Computed values

formula; symmetry; system; experiment; method; remark; result
TiPt2S3Se3; P3m1, No. 156; -; -; rev-vdW-DF2; -; N(E) within ~0.2 eV of E_F 0.179 states/eV per atom
Ga2AlNSb2; I-4m2, No. 119; +1% biaxial strain parallel to (110); -; GGA-PBE; -; "N(E) within ~0.2 eV of E_F 0.345 states/eV per atom; E_strain 1.026 meV per atom; ⟨σ_∥⟩ (tension positive) 0.705 GPa"
ZrMoN2; R-3m; +1.8% shear strain between [11-20] and [0001]; -; GGA-PBE; -; "N(E) within ~0.2 eV of E_F 0.546 states/eV per atom; average band velocity magnitude at E_F 4.739 10⁵ m/s; E_strain 2.140 meV per atom; shear stress σ_s 3.428 GPa"
TiHf2TaSi4; Pmmm, No. 47; -; -; GGA-PBEsol; -; N(E) within ~0.2 eV of E_F 0.528 states/eV per atom
hexagonal close-packed W; -; -; -; r²SCAN; -; N(E) within ~0.2 eV of E_F 0.909 states/eV per atom
InGaNAs; P3m1, No. 156; -; -; MS2; -; N(E) within ~0.2 eV of E_F 0.093 states/eV per atom
Al2MnCo; P4/mmm, No. 123; -; -; GGA-PBEsol; -; "N(E) within ~0.2 eV of E_F 0.442 states/eV per atom; average band velocity magnitude at E_F 3.937 10⁵ m/s; degree of spin polarisation around E_F -7.13 %; max. atomic spin moment m_s 2.245 Bohr magnetons"
Ti2CrN3; Immm, No. 71; -; -; GGA-PBE; -; "N(E) within ~0.2 eV of E_F 0.374 states/eV per atom; degree of spin polarisation around E_F -19.33 %; max. atomic spin moment m_s 2.191 Bohr magnetons"
Tc2Al; I4/mmm, No. 139; -; -; DFT-LDA; -; "N(E) within ~0.2 eV of E_F 0.540 states/eV per atom; average band velocity magnitude at E_F 4.380 10⁵ m/s"
Pb2ZnSe2Te; Immm, No. 71; -; -; GGA-PBE; -; N(E) within ~0.2 eV of E_F 0.084 states/eV per atom
InSn3; Fm-3m, No. 225; -; -; r²SCAN+rVV10; -; N(E) within ~0.2 eV of E_F 0.572 states/eV per atom
RuNiSi4; P4/mmm, No. 123; -; -; DFT-LDA; -; N(E) within ~0.2 eV of E_F 0.347 states/eV per atom
ordered TaAs0.5P0.5; Imm2, No. 44; -; -; vdW-DF-C09; -; N(E) within ~0.2 eV of E_F 0.139 states/eV per atom
HTT La2NiO4; -; at 2 gigapascals; La2NiO4 (phase not stated) at ambient pressure: ordered moment = 1.68 μB (for Ni, neutron diffraction); PBE+rVV10L; -; "N(E) within ~0.2 eV of E_F 0.398 states/eV per atom; degree of spin polarisation around E_F -73.35 %; max. atomic spin moment m_s 0.894 Bohr magnetons"
ordered Ta0.5Nb0.5P; Pmm2, No. 25; +1.8% shear, axes [001] and [010]; -; GGA-PBE; -; N(E) within ~0.2 eV of E_F 0.180 states/eV per atom
Mn2FePtZn4; Pmmm; +2% uniaxial strain along [100], other dimensions held; -; GGA-PBE; -; "N(E) within ~0.2 eV of E_F 0.581 states/eV per atom; degree of spin polarisation around E_F -52.44 %; max. atomic spin moment m_s 3.610 Bohr magnetons"
CrSi; P213; +3% biaxial strain in the (001) plane, other dimensions held; -; r²SCAN; -; "N(E) within ~0.2 eV of E_F 1.055 states/eV per atom; E_strain 32.94 meV per atom; ⟨σ_∥⟩ (tension positive) 13.88 GPa"
cubic perovskite BaRuO3; Pm-3m; at 4 GPa; -; DFT-LDA; -; "N(E) within ~0.2 eV of E_F 0.800 states/eV per atom; degree of spin polarisation around E_F 3.38 %; max. atomic spin moment m_s 0.604 Bohr magnetons"
TiTaCo6; P4/mmm, No. 123; [100] axis strained uniaxially by +1.2%; -; GGA-PBE; -; N(E) within ~0.2 eV of E_F 1.022 states/eV per atom
Se; C2/m, No. 12; at 4 gigapascals; -; GGA-PBE; doubtful: the k-mesh, or the interpolation on it, may be too coarse; N(E) within ~0.2 eV of E_F 0.162 states/eV per atom
ordered CdS0.5Se0.5; R-3m, No. 166; -; -; GGA-PBE; doubtful; N(E) within ~0.2 eV of E_F 0.113 states/eV per atom
HfTaW2Si4; Pmmm; -; -; GGA-PBEsol; -; N(E) within ~0.2 eV of E_F 0.494 states/eV per atom
WVS4; P-6m2, No. 187; +4.5% shear, axes [0001] and [11-20]; -; optB86b-vdW; -; "N(E) within ~0.2 eV of E_F 0.348 states/eV per atom; degree of spin polarisation around E_F -33.41 %; max. atomic spin moment m_s 0.642 Bohr magnetons"
HfVS4; -; two-dimensional crystal, uniaxially strained in-plane by +1.6%, normal to a shortest lattice vector, remaining dimensions unchanged; -; GGA-PBE; -; "N(E) within ~0.2 eV of E_F 0.460 states/eV per atom; degree of spin polarisation around E_F 95.59 %; max. atomic spin moment m_s 1.069 Bohr magnetons; E_strain 1.832 meV per atom; σ_2D (uniaxial, tensile positive) 1.133 N/m"
Sn; P63/mmc, No. 194; -; -; SCAN; doubtful; N(E) within ~0.2 eV of E_F 0.049 states/eV per atom
RuNi; R-3m, No. 166; -; -; WC; -; N(E) within ~0.2 eV of E_F 1.401 states/eV per atom
NbMo2CrN4; P2/m, No. 10; +1.5% biaxial strain parallel to (100); -; GGA-PBE; -; "N(E) within ~0.2 eV of E_F 0.466 states/eV per atom; degree of spin polarisation around E_F 0.78 %; max. atomic spin moment m_s 1.424 Bohr magnetons; E_strain 6.257 meV per atom; ⟨σ_∥⟩ (tension positive) 7.846 GPa"
MoReS2Se2; P3m1, No. 156; -; -; DFT-LDA; -; N(E) within ~0.2 eV of E_F 0.603 states/eV per atom
LaMn2Ge2; I4/mmm, No. 139; -; ordered moment = 3 μB (for Mn, 2 K, neutron diffraction); GGA-PBE; -; "N(E) within ~0.2 eV of E_F 0.674 states/eV per atom; degree of spin polarisation around E_F -34.08 %; max. atomic spin moment m_s 2.206 Bohr magnetons"
HgZrNSb; P3m1, No. 156; -; -; PBEsol+SOC; doubtful; N(E) within ~0.2 eV of E_F 0.197 states/eV per atom
TaN; P-62m; -1.5% biaxial strain in the (0001) plane; -; r²SCAN; -; N(E) within ~0.2 eV of E_F 0.081 states/eV per atom
MoNbSi4; Amm2, No. 38; -; -; LAK; -; N(E) within ~0.2 eV of E_F 0.533 states/eV per atom